Simulation summary

- tetragonal SrZrO3 (space group I4/mcm): MACE-MPA-0+D3(BJ) (machine-learned potential) V/N 14.2 A^3/atom [measured: SrZrO3 (Pnma): volume = 13.79 Å³/atom (diffraction)]
- L12 AuCu₃ (space group Pm-3m): PBE V/N 13.7 A^3/atom [measured: volume = 13.08 Å³/atom (diffraction)]